Calculated properties

PET-OMat-S (machine-learned potential) gives GeAs₂S₂Te₂ [I-4m2] a mean atomic volume of 24 Å³/atom.
DFT-PBE predicts that RuPd [Pm-3m] has a mean atomic volume of 15 Å³/atom.
DFT-HSE06 predicts that LaYAl₂O₆ [R32] has a calculated direct band gap of 6.237 eV.
DFT-PBE gives a 2D form of SnO (uniaxial ε = +2.4% along the shortest lattice translation) a minimum optical phonon frequency ω_min at the Γ point (imaginary modes negative) of 102.1 cm-1.
LDA+U gives ZnCr₂O₄ [I4₁/amd] a calculated band-gap energy of 2.0 eV.
DFT-PBE predicts that Ga2AlP3 [C222] (-1.5% biaxial strain in the (010) plane) (remark: doubtful) has a CBM effective mass of 0.30 m_e.
PBE+U predicts that EuCo6Sn6 [P6/mmm] has a heat of formation of -0.1 eV/atom.
BLYP predicts that Hf2WVO8 [Cmmm] (+2% biaxial strain in the (100) plane) has a calculated band-gap energy of 0.0 eV.
PBE+D3(BJ) predicts that Mg₂SiO₄ [I4/mmm] has a calculated direct band gap of 4.469 eV. Experiment gives Mg2SiO4 (forsterite, Pnma) a band gap of 8.7 eV (300 K, normal-incidence specular reflectance).
r2SCANh predicts that In4AsN3 [P-43m] (+1.5% uniaxial strain along [111]) (remark: doubtful: the k-mesh, or the interpolation on it, may be too coarse) has a calculated direct band gap of 0.245 eV.
DFT (LDA) predicts that cubic BAs [F-43m] has a Voigt–Reuss–Hill shear modulus of 133.9 GPa, a VRH Young's modulus of 308.8 GPa, an elastic stiffness c11 of 290.5 GPa, an elastic stiffness c12 of 77.38 GPa and an elastic stiffness c44 of 155.9 GPa. When it is measured, the shear modulus is 128 GPa (zincblende, single crystal, averaged), the Young's modulus is 388 GPa (cubic, single crystal), the C11 is 285 GPa (cubic, single crystal, 298 K), the C12 is 79.5 GPa (cubic, single crystal, 298 K) and the C44 is 173 GPa (single crystal, 295 K, picosecond interferometry).
PET-OMat-S (machine-learned potential) gives SnSSe [R3m] a Voigt–Reuss–Hill shear modulus of 23.83 GPa, a VRH Young's modulus of 58.20 GPa, an elastic stiffness c11 of 68.91 GPa, an elastic stiffness c12 of 19.01 GPa, an elastic stiffness c13 of 15.01 GPa and an elastic stiffness c33 of 77.24 GPa.
DFT-PBEsol gives TiMoN [I41md] (+2.4% uniaxial strain along [100]) a mean atomic volume of 12 Å³/atom.
GFN1-xTB (tight binding) gives SiGe [Pm] (under uniaxial strain of -1.6% in the [010] direction) (remark: doubtful: the gap is so narrow that the bands may be crossed or inverted) a calculated band-gap energy of 0.1 eV. As measured, Si0.5Ge0.5 (alloy, amorphous) has an optical gap of 1.43 eV (film, hydrogenated a-Si,Ge:H, about 50 at.% Ge, magnetron sputtered, Tauc plot).
DFT-r2SCAN predicts that Ga2AlSb3 [P63mc] (remark: doubtful: it includes the strain energy of another functional's geometry) has a heat of formation of -0.2 eV/atom.
PET-OMAD-S (machine-learned potential) predicts that Y2ScInN4 [Cm] has a mean atomic volume of 13 Å³/atom.